Computed values

CaAuAl6 in P4/mmm; MACE-MPA-0 (machine-learned potential) (remark: without LO-TO splitting); top zone-centre optical mode 361 cm-1
monoclinic BaAg<sub>2</sub>SnS<sub>2</sub>Se<sub>2</sub> in C2, #5, -1% biaxial strain in the (001) plane; r²SCAN (remark: without LO-TO splitting); top zone-centre optical mode 339 cm-1
orthorhombic In<sub>3</sub>AlAs<sub>2</sub>Sb<sub>2</sub> in Cmm2, #35, -1% uniaxial strain along [010]; SevenNet-l3i5 (machine-learned potential) (remark: without LO-TO splitting); top zone-centre optical mode 307 cm-1
tetragonal Ti<sub>2</sub>ZnIn in P4/mmm, #123; r²SCAN (remark: without LO-TO splitting); top zone-centre optical mode 285 cm-1
trigonal In<sub>4</sub>P<sub>3</sub>As in P3m1, #156, +0.8% uniaxial strain along [0001]; PET-MAD-S 1.6 (machine-learned potential) (remark: without LO-TO splitting); top zone-centre optical mode 326 cm-1
tetragonal K<sub>4</sub>TeSe in P4/mmm, #123; PBEsol+D3(BJ)-ATM (remark: without LO-TO splitting); top zone-centre optical mode 155 cm-1
Zr2PdBi3 in P-4m2; r²SCAN (remark: without LO-TO splitting); top zone-centre optical mode 164 cm-1
Ca2Rh3Ni in R-3m, +2% uniaxial strain along [1-100]; r²SCAN (remark: without LO-TO splitting); top zone-centre optical mode 253 cm-1
tetragonal CsKSe in P4<sub>2</sub>/mmc, #131; PBEsol (remark: without LO-TO splitting); top zone-centre optical mode 118 cm-1
trigonal In<sub>5</sub>AlP<sub>4</sub>As<sub>2</sub> in P3m1, #156, +2.4% biaxial strain in the (0001) plane; GFN1-xTB (tight binding) (remark: without LO-TO splitting); top zone-centre optical mode 398 cm-1
tetragonal FeSb<sub>2</sub> in I4/mcm, #140; PBEsol (remark: without LO-TO splitting); top zone-centre optical mode 162 cm-1 [observed: FeSb2 (Pnnm): highest zone-centre phonon = 277 cm⁻¹ (at 5 K, by infrared reflectance, on a single crystal)]
trigonal Sn<sub>3</sub>SSe<sub>2</sub>Te<sub>3</sub> in P3m1, #156; r2SCAN+rVV10 (remark: doubtful: it relaxed to a cell whose proportions differ from the given one's by over 8%; without LO-TO splitting); top zone-centre optical mode 281 cm-1